Computed values

K2PdSe2 (space group Cmc2_1) by DFT (PBEsol) → Debye temperature ΘD from the average sound velocity 184.1 K
NiWO4 (space group P2/c), +0.75% biaxial strain in the (010) plane by HSE06 hybrid DFT (remark: not the ground state) → max. atomic spin moment ms 1.761 μB, energy relative to the unstrained structure 1.083 meV atom⁻¹, avg. in-plane stress (+ = tension) 2.168 GPa; vs experimental value: NiWO4 (P2/c): ordered moment = 2.25 μB (for Ni, by neutron diffraction, on a single crystal)
Ba3La (space group P4/mmm) by DFT-LDA → mean Fermi velocity ⟨vF⟩ 3.205 10⁵ m/s
TiN (space group P6_3/mmc) by MS-B86bl → ΔHf -1.5 eV atom⁻¹; vs experimental value: TiN (Fm-3m): formation enthalpy = -80 kcal/mol (298 K)
AgCuAl2 (space group Cm) by SevenNet-0 (machine-learned potential) → lowest zone-center optical phonon frequency (negative if imaginary) 89.71 cm⁻¹
Hf2PtS5Se (space group P3m1) by HSE06+D3(BJ) → calculated smallest valence-to-conduction band gap at the same k-point 1.924 eV
CSi5 (space group P2/m) by r2SCAN meta-GGA → Debye temperature ΘD from the average sound velocity 712.7 K
Al5As2Sb3 (space group I-4m2) by r2SCAN meta-GGA → lowest zone-center optical phonon frequency (negative if imaginary) 57.61 cm⁻¹, direction-averaged lattice contribution to the thermal conductivity at 300 K 38.98 W m-1 K-1, basal-plane (⊥ c) lattice thermal conductivity at T = 300 K 45.37 W m-1 K-1, mean κ_lat of the monoisotopic crystal at T = 300 K 40.00 W m-1 K-1
BaAu2SiTe3Se (space group P1) by r2SCAN meta-GGA (remark: doubtful) → average high-frequency dielectric constant 7.629, isotropically averaged refractive index n(λ → ∞) 2.762
FeCoPd2P2 (space group P-4m2) by PBEsol+DMFT → largest lasting magnetic moment of any d shell in the paramagnetic regime 0.265 μB, max. instantaneous d moment 1.672 μB, m*/m_band 1.289
MgPt3In2 (space group P-3m1) by MACE-MPA-0 (machine-learned potential) → mean atomic volume 18 A^3/atom
In3Ga2As5 (space group R3m) by HSE06 hybrid DFT → calculated smallest valence-to-conduction band gap at the same k-point 0.405 eV
Pb2Mg2S3Se (space group R-3m) by r2SCAN meta-GGA → ΔHf -1.1 eV atom⁻¹
La2YGe (space group P4/mmm) by DFT (PBEsol) → ΔHf -0.4 eV atom⁻¹
Co2HfSi2 (space group I4/mmm) by r2SCAN meta-GGA → density of states within about 0.2 eV of the Fermi energy 0.412 states/eV per atom
Ag2AuTlTiTe4 (space group P-42m) by HSE12 → calculated energy band gap 1.9 eV
ScHfO2 (space group P6_3/mmc) by DFT (PBEsol) → mean atomic volume 11 A^3/atom
In4AlAs4Sb (space group R3m) by evGW0@r2SCAN (remark: doubtful: the result may have an error that comes from the set-up or the analysis) → calculated energy band gap 0.5 eV
LaAuGa2 (space group R-3m) by r2SCAN meta-GGA → lowest zone-center optical phonon frequency (negative if imaginary) 72.15 cm⁻¹, phonon-limited in-plane resistivity ρab at 300 K 22.98 μΩ-cm, c-axis resistivity due to electron-phonon scattering at 300 K 41.22 μΩ-cm, e-ph coupling constant 0.467, conduction-electron mean free path at 300 K 6.306 nm
MgMoO4 (space group Cmcm) by r2SCAN meta-GGA → mean atomic volume 13 A^3/atom; vs experimental value: MgMoO4 (C2/m): volume = 13.23 Å³/atom (293 K, diffraction)
Hf2O (space group P-3m1) by vdW-DF2 → mean atomic volume 16 A^3/atom
monoclinic BaCO3 (space group P21/m), at 12 GPa by vdW-DF-cx → mean atomic volume 11 A^3/atom; vs experimental value: BaCO3 (Pnma) at ambient pressure: volume = 15.22 Å³/atom (diffraction)
CaLaIrGa (space group Amm2) by r2SCAN meta-GGA → calculated energy band gap 0.0 eV
B3 AlP by r2SCAN meta-GGA → mean atomic volume 21 A^3/atom
Mn2AlSi2 (space group P-3m1) by DFT (PBEsol) (remark: not the ground state) → elastic stiffness constant C13 35.58 GPa, elastic stiffness constant C33 436.1 GPa, elastic stiffness constant C44 18.56 GPa, max. atomic spin moment ms 1.740 μB, polycrystalline Poisson's ratio ν (Hill average) 0.325, isotropic aggregate VP 6.138 km/s
NiCu2In (space group P4/mmm) by r2SCAN meta-GGA → density of states within about 0.2 eV of the Fermi energy 0.455 states/eV per atom, mean Fermi velocity ⟨vF⟩ 6.295 10⁵ m/s, orientationally averaged unscreened plasma frequency 6.686 eV, basal-plane Drude plasma energy ħω_p 7.082 eV, c-axis Drude plasma frequency 5.814 eV, ρ0λ averaged over transport directions 7.974 10⁻¹⁶ Ω m²
hexagonal Mn3Sn (space group P6_3/mmc) by DFT-LDA → magnetic moment 2.4 Bohr magnetons per atom
Mo3WN4 (space group P-6m2) by PET-OMat-S (machine-learned potential) → ΔHf -0.4 eV atom⁻¹
BaSr3Pd4Ag2 (space group C2) by DFT (PBEsol) → density of states within about 0.4 eV of the Fermi energy 0.390 states/eV per atom, Hill shear modulus 22.87 GPa, Young's modulus (Voigt–Reuss–Hill average) 60.93 GPa, largest normal-mode wavenumber at the simulation cell's Brillouin-zone center 165.6 cm⁻¹, enthalpy of mixing ΔH_mix from the Immm end members Sr2Pd2Ag and Ba2Pd2Ag 2.259 meV atom⁻¹, polycrystalline Poisson's ratio ν (Hill average) 0.332
Nb4Mo3Pt (space group Pmmm), (001)-plane biaxial strain: +3% by MACE-MPA-0 (machine-learned potential) → lowest zone-center optical phonon frequency (negative if imaginary) 71.18 cm⁻¹
BaAg2SiSe4 (space group I-42m) by N12-SX → calculated smallest valence-to-conduction band gap at the same k-point 1.974 eV
MgCd4Te5 (space group I-4m2), (001)-plane biaxial strain: -1% by HSE06 hybrid DFT → lattice parameter a 4.584 Å, c-axis lattice parameter 33.09 Å, crystallographic density Dx 5.312 g/cc, mean nearest-neighbour (NN) spacing 2.822 Å, distance from tellurium to the closest atom in its first coordination shell 2.796 Å, longest center-to-vertex distance in the Te coordination polyhedron 2.838 Å